formula  space group  system  experiment  functional  remark  result
ZrPtSe4  P2/c  +1% biaxial strain in the (100) plane, other dimensions held  -  PBE+D3(BJ)  -  calculated minimum direct band gap 0.450 eV
SrNiF4  Cmc21  -  -  PBE+U  -  average volume per atom 14 Å³ per atom
ordered In0.5Ga0.5P  Cm  -0.5% (001) biaxial strain  -  PBEsol  -  distance from In to its farthest first-shell neighbor 2.563 Å; ε_⊥ (normal to the (001) plane) 0.412 %
natrotantite (Na2Ta4O11)  -  -  volume 11.99 Å³/atom (diffraction)  MACE-MPA-0 (machine-learned potential)  -  average volume per atom 12 Å³ per atom
ZrNBr  Pmmn  -  -  PBE+D3(BJ)  doubtful  conduction-band effective mass 0.47 m_0
LiCuIn2Se4  I-4  -1% (001) biaxial strain  unstrained LiCuIn2Se4 (alloy, I-42d): band gap 1.5 eV  MS2  -  calculated minimum direct band gap 0.736 eV
ordered W0.5Mo0.5N  Pmm2  -  -  PBEsol  -  lattice parameter a 2.843 Å; unit-cell parameter b 2.850 Å; c-axis lattice parameter 4.928 Å; density 12.80 g/cc; mean nearest-neighbor separation 2.158 Å; shortest W–neighbor distance in the first coordination shell 2.143 Å
CdFeBr4  -  two-dimensional crystal, in the MnFeBr4 lattice  -  PBEsol  -  work function 5.1 eV
Hf4Mn4P7  I4/mmm  -  -  PBE  -  average volume per atom 14 Å³ per atom
Fe3Cu4In  Pmmm  -  -  r2SCAN  -  density of states at the Fermi level 0.568 states/eV per atom; spin polarization near the Fermi level -48.49 %; largest atomic spin magnetic moment 2.876 Bohr magnetons
Ta2NbSi6  C222  -1% biaxial strain in the (001) plane  -  PBEsol  -  lattice parameter a 4.717 Å; unit-cell parameter b 8.173 Å; c-axis lattice parameter 6.583 Å; density 8.155 g/cc; mean nearest-neighbor separation 2.566 Å; shortest Nb–neighbor distance in the first coordination shell 2.593 Å
Sc3InAl2N6  P4mm  -  -  PBE  doubtful  hole effective mass (harmonic mean over directions) 0.572 m_0
ordered W0.5Mo0.5Te2  P-6m2  -  -  LDA  doubtful  hole effective mass (harmonic mean over directions) 1.389 m_0
Ba4HfZrTi2O12  I4/mmm  -0.5% biaxial strain in the (001) plane  -  PBEsol  -  average volume per atom 13 Å³ per atom
PbFe2SnO6  R3  +6.75% shear deformation between [1-100] and [11-20]  -  PBE  -  calculated electronic band gap 0.4 eV
Y2GeSiO7  Cm  +1.5% uniaxial strain along [001]  -  PBE  -  distance from Si to its farthest first-shell neighbor 1.660 Å; average transverse strain -0.500 %
NiAu2O4  I41/a  +0.5% (001) biaxial strain  -  PBE  -  average volume per atom 12 Å³ per atom
vacancy-ordered double perovskite Cs2SnCl6  -  -  -  rVV10  doubtful  hole effective mass (harmonic mean over directions) 1.523 m_0
SiNi3  Pm-3m  -  band gap 0 eV (metallic, no gap)  PBE  -  calculated electronic band gap 0.0 eV
rock-salt ScAs  Fm-3m  -  -  PBE  -  B_0 86 GPa
NbMoN2  P-6m2  -  -  MACE-MPA-0 (machine-learned potential)  -  B_0 424 GPa
ordered Cd0.5Hg0.5S  P3m1  -0.75% (0001) biaxial strain  -  Stillinger-Weber (force field)  -  min. optical phonon freq. at Γ (imag. as negative) 74.58 1/cm
In2Ga2Sb3P  R3m  +1.5% uniaxial strain parallel to [11-20]  -  PBE0  doubtful: it includes the strain energy of another functional's geometry  strain energy E_s 3.132 meV/atom
AlN  P63/mmc  -  AlN (F-43m): smallest direct gap 5.93 eV (film, spectroscopic ellipsometry)  HSEsol  -  calculated minimum direct band gap 6.566 eV
Pd  Fm-3m  -  C44 71.7 GPa (single crystal, 300 K, adiabatic), Poisson's ratio 0.39 (296 K, annealed), longitudinal speed of sound 4540 m/s (fcc, 293 K), transverse speed of sound 1900 m/s (fcc), Debye temperature 274 K (bulk value)  SCAN  -  C44 65.60 GPa; Voigt-Reuss-Hill Poisson ratio ν_VRH 0.397; speed of sound (longitudinal, polycrystalline) 4.591 km s⁻¹; shear sound speed (polycrystalline) 1.897 km s⁻¹; Debye temperature derived from elastic moduli 260.0 K
Li2BiNbO6  P4/m  P = 16 GPa  -  r2SCAN  -  relative volume change -8.751 %
Gd2Fe5Si8  P-3m1  -  -  PBE+U  -  largest atomic spin magnetic moment 6.910 Bohr magnetons
TiSiC2  P3m1  -  -  r2SCAN  doubtful: it includes the strain energy of another functional's geometry  E_form -0.2 eV per atom
AlS  P63mc  -  -  PBE+D3(BJ)  -  density 2.289 g/cc; mean nearest-neighbor separation 2.310 Å; lattice parameter a 3.544 Å; c-axis lattice parameter 31.50 Å; average Al-site bond length (4 nearest neighbors) 2.377 Å
L12 FePd3  Pm-3m  +1.6% biaxial strain in the (110) plane  unstrained FePd3 (Pm-3m): net moment 1.1 μB/atom (reduced to 0 K, by magnetic induction measurements)  PBEsol  -  net magnetic moment μ 1.1 μ_B/atom
beta-HgS  -  -  HgS (F-43m): highest zone-centre phonon 177 cm⁻¹ (film, optical spectra)  PBEsol  without LO-TO splitting  ω_max(Γ) 171 1/cm
Ni2CuSn  Fm-3m  -  -  PBE  -  E_form -0.1 eV per atom